First-principles data

formula & symmetry & system & method & remark & top optical phonon [cm⁻¹] & lab value \\
\hline
ordered Hf$_{0.5}$Zr$_{0.5}$C & R-3m & (0001) in-plane biaxial strain of -2% & DFT-PBEsol & without LO-TO splitting & 701 & - \\
β-lithium aluminide & - & (111) in-plane biaxial strain of +2% & MACE-MPA-0 (machine-learned potential) & without LO-TO splitting & 360 & - \\
ordered HgSe$_{0.5}$Te$_{0.5}$ & P-4m2 & +1.8% shear deformation between [110] and [001] & DFT-PBE & without LO-TO splitting & 136 & - \\
Fe$_{9}$PtNi$_{2}$ & P4/mmm & - & EAM (force field) & doubtful: it relaxed to a cell whose proportions differ from the given one's by over 8%; without LO-TO splitting & 317 & - \\
AgCuRu & P3m1 & - & PET-OMat-S (machine-learned potential) & without LO-TO splitting & 221 & - \\
GaAlP2 & Pmn21 & +1.5% biaxial strain in the (001) plane & DFT-PBEsol & without LO-TO splitting & 430 & - \\
hcp La & P63/mmc & -1.6% biaxial strain in the (0001) plane & DFT (LDA) & without LO-TO splitting & 84 & - \\
ordered SrHf$_{0.5}$Zr$_{0.5}$O$_{3}$ & Amm2 & - & MACE-MPA-0 (machine-learned potential) & without LO-TO splitting & 783 & - \\
SnGe2O6 & C222 & - & rigid-ion Morse (force field) & without LO-TO splitting & 1036 & - \\
HfSnS$_{2}$Se$_{2}$ & P3m1 & - & MACE-MPA-0+D3(BJ) (machine-learned potential) & without LO-TO splitting & 317 & - \\
carbon & - & 2D sheet & GFN1-xTB (tight binding) & without LO-TO splitting & 1504 & - \\
moly disulfide & - & 2D sheet & DFT (LDA) & without LO-TO splitting & 479 & - \\
Cd$_{2}$HgS$_{2}$Se & Imm2 & - & DFT-PBEsol & without LO-TO splitting & 281 & - \\
Sc$_{2}$PBr & P4/mmm & at p = 12 GPa & DFT-PBEsol & without LO-TO splitting & 282 & - \\
brookite titanium(IV) oxide & - & (100) in-plane biaxial strain of +3% & DFT-PBE & without LO-TO splitting & 785 & unstrained TiO2 (rutile, P42/mnm): highest zone-centre phonon = 826 cm⁻¹ (Raman) \\
cubic barium metatitanate & Pm-3m & - & DFT-PBE & without LO-TO splitting & 452 & BaTiO3 (tetragonal perovskite, P4mm): highest zone-centre phonon = 520 cm⁻¹ (powder, 300 K, Raman spectroscopy) \\